We ran r2SCAN meta-GGA on Mg₂WPt₃ (P4/mmm, tetragonal) and found that its theoretical band gap Eg is 0.00 eV.
We ran DSH on SrCd₂P₂ (P-3m1, trigonal) and found that its theoretical band gap Eg is 1.37 eV. Experimentally, it has a band gap of 1.29 eV (a direct gap, at 298 K, by photoluminescence, on a powder).
We ran HLE17 on CdSe (Pmmn) and found that its theoretical band gap Eg is 1.51 eV. Measurements on CdSe (phase not stated) find a band gap of 1.8 eV (bulk value).
When Cs₂TeBr₄I₂ (C2/m, monoclinic) is calculated with DFT-LDA, the theoretical band gap Eg is 1.51 eV. When Cs2TeBr4I2 (alloy, Fm-3m) is measured, the band gap is 1.73 eV (300 K, UV-vis absorption).
When MgY3C (Pm-3m) is calculated with r²SCAN+SOC, the theoretical band gap Eg is 0.00 eV.
We ran vdW-DF-cx on CoNiCuAl2 (P3m1) (+4.5% shear strain between [0001] and [1-100]) and found that its theoretical band gap Eg is 0.00 eV.
We ran r²SCAN+SOC on BaHfP₂ (R-3m, rhombohedral) and found that its theoretical band gap Eg is 0.00 eV.
We ran sX-LDA on Sc3Te2Se (P-3m1) (-3% uniaxial strain along [0001]) and found that its theoretical band gap Eg is 0.00 eV.
When GeVTe₃ (R-3, rhombohedral) (cell parameters taken from GeCrTe₃) is calculated with HSE06 hybrid DFT (remark: doubtful), the theoretical band gap Eg is 0.87 eV.
When BaSrZnB₂O₆ (Cm, monoclinic) is calculated with HSE06 hybrid DFT, the theoretical band gap Eg is 5.53 eV.
We ran HSE06 hybrid DFT on LiIBr₂ (P6₃/mmc, hexagonal) (-1% uniaxial strain parallel to [1-100]) and found that its theoretical band gap Eg is 1.72 eV.
When Pt₇Ni₂ (P-31m, trigonal) (at p = 5 GPa) is calculated with DFT (PBEsol), the theoretical band gap Eg is 0.00 eV.
When AlIn₃N₄ (P-43m, cubic) is calculated with evGW0@r²SCAN, the theoretical band gap Eg is 1.42 eV.
When Tl₂ZrCl₄IBr (Cm, monoclinic) is calculated with HSE06 hybrid DFT, the theoretical band gap Eg is 3.50 eV.
When LiAg₃O₂ (Amm2, orthorhombic) is calculated with DFT-LDA, the theoretical band gap Eg is 0.00 eV.
When BeTe (P42/mnm) is calculated with HSE06 hybrid DFT, the theoretical band gap Eg is 2.63 eV. As measured, BeTe (zincblende, F-43m) has a band gap of 2.7 eV.
When diindium pentatelluride (I4/m, tetragonal) (-4.5% (001) biaxial strain, out-of-plane dimension fixed) is calculated with HSE12s, the theoretical band gap Eg is 1.22 eV.
When β-plumbic oxide (P4₂/mnm, tetragonal) is calculated with HSE06 hybrid DFT, the theoretical band gap Eg is 0.00 eV. Experiment gives PbO2 (P42/mnm) an optical gap of 1.7 eV (β).
When Ta2MoIr (Fm-3m) (on the lattice of Ta2NbIr) is calculated with HSE06 hybrid DFT, the theoretical band gap Eg is 0.00 eV.
We ran LC-ωPBE on cubic Hf3N4 (I-43d) (+3% uniaxial strain along [110], other dimensions held) and found that its theoretical band gap Eg is 6.78 eV. Measurements on unstrained Hf3N4 (I-43d) find a band gap of 1.8 eV (at an unstated temperature, by x-ray absorption and emission).
We ran r2SCAN meta-GGA on CdZn₂Se₃ (P31m, trigonal) (cell parameters taken from CdZn₂S₃) and found that its theoretical band gap Eg is 1.95 eV.
We ran HSE06 hybrid DFT on W₃Pd (Pm-3n, cubic) and found that its theoretical band gap Eg is 0.00 eV.
When GaO (Immm) (at 4 GPa) is calculated with DFT (PBEsol), the theoretical band gap Eg is 2.06 eV.
We ran r²SCAN+D3(BJ) on Zn₄Se₃Te (Pmm2, orthorhombic) and found that its theoretical band gap Eg is 1.55 eV.